MACE-MPA-0 (machine-learned potential) gives Ba3SrTe4 [Pm-3m] (-2% uniaxial strain along [110]) an average volume per atom of 42.6 A^3/atom.

hybrid DFT (HSE06) predicts that gold(I) bromide [I4_1/amd] has a theoretical energy band gap of 2.70 eV.

hybrid DFT (HSE06) predicts that ordered GeS0.25Te0.75 [Pm] (+4.5% biaxial strain in the (010) plane) (remark: doubtful: the cells may differ in a second way, such as a distortion that only some of them made, so their differences needn't come from the stated change) has a theoretical energy band gap of 0.65 eV.

PBE0@PBE predicts that ordered ZnS0.1Se0.8Te0.1 [Cm] (-3% biaxial strain in the (001) plane, other dimensions held) has a theoretical energy band gap of 2.81 eV.

PET-MAD-S 1.6+D3(BJ) (machine-learned potential) gives ordered Sn0.75Ge0.25Se2 [P2/m] a total energy with respect to the P-3m1-ordered phase of 0.711 meV per atom.

PET-OMAD-S+D3(BJ) (machine-learned potential) predicts that ordered Cd0.75Zn0.25Se [Pmc2_1] has a formation energy of -0.51 eV/atom.

DFT-LDA predicts that CsCl-type CoSi [Pm-3m] has a density of electronic states g(E) within roughly 0.2 eV on either side of the Fermi level of 0.993 states/eV per atom, a Fermi-surface average of vF of 2.669 10⁵ m/s, a spin polarization near the Fermi level of -33.97 % and a max. atomic spin moment ms of 0.258 Bohr magnetons.

Measurements on GeTe (Fm-3m) find a volume of 26.81 Å³/atom (diffraction). LAK predicts that GeTe [F-43m] has an average volume per atom of 39.6 A^3/atom.

DFT-LDA predicts that Li2NbOsO6 [R3] (-2.4% biaxial strain in the (0001) plane) has a theoretical energy band gap of 0.00 eV.

DFT (PBE) gives copper gallium telluride [R3m] a density of electronic states g(E) within roughly 0.2 eV on either side of the Fermi level of 0.208 states/eV per atom and a Fermi-surface average of vF of 3.466 10⁵ m/s.

When BiFeO3 (R3c) is measured, the ordered moment is 4.11 μB (rhombohedrally distorted perovskite, single crystal, for Fe). DFT (PBE) gives rhombohedral bismuth ferrite a max. atomic spin moment ms of 3.643 Bohr magnetons.

DFT-LDA gives niobium platinum silicide (NbPt2Si3) [Pmc2_1] a formation energy of -0.73 eV/atom.

DFT (PBE) gives ordered Sn0.5Si0.5O2 [Cmmm] a longest O–X distance (X = first-shell neighbor) of 2.297 Å.

DFT (PBE) predicts that intermetallic Ag5AuSn2 [Pmm2] has a D_calc of 10.40 g/cc, a mean nearest-neighbour distance of 2.974 Å, an a-axis length of 4.891 Å, a unit-cell parameter b of 6.015 Å, a c of 5.283 Å and an average nearest-neighbor distance at the 12-coordinate Au site of 3.019 Å.

DFT-LDA predicts that intermetallic ZrNiCu [P-62m] (+1.5% uniaxial strain along [1-100]) has a density of electronic states g(E) within roughly 0.2 eV on either side of the Fermi level of 0.729 states/eV per atom.

hybrid DFT (HSE06) predicts that a two-dimensional crystal of ordered W0.5Mo0.5O3 has a theoretical direct band gap of 1.942 eV.

DFT (PBEsol) gives a two-dimensional crystal of tungsten rhenium sulfide (WReS4) (+1% biaxial strain in its plane) a workfunction of 4.36 eV.

DFT (PBEsol) gives ordered Ba0.5Sr0.5ZrO3 [P4/mmm] (+3.6% biaxial strain in the (001) plane, other dimensions held) a CBM effective mass of 0.52 m_0.

SevenNet-0+D3(BJ) (machine-learned potential) gives H12CuPbN2O6 [P-1] a formation energy of -0.81 eV/atom.

MACE-MPA-0 (machine-learned potential) predicts that NaCl-type tungsten mononitride has an energy difference ΔE with respect to the wurtzite phase of 347.6 meV per atom.

DFT (PBEsol) predicts that lithium sulfide [Fm-3m] (on the lattice of Li2Se) has a CBM effective mass of 0.43 m_0.

DFT (PBE) gives intermetallic Tm3V2Fe2 [Pbcm] an average volume per atom of 19.5 A^3/atom.

LDA (VWN) predicts that vanadium nickel silicide (VNiSi) [F-43m] has a magnetic moment of 0.27 Bohr magnetons per atom.

DFT-LDA gives cadmium iron fluoride (CdFeF4) [P4/mmm] a formation energy of -2.09 eV/atom.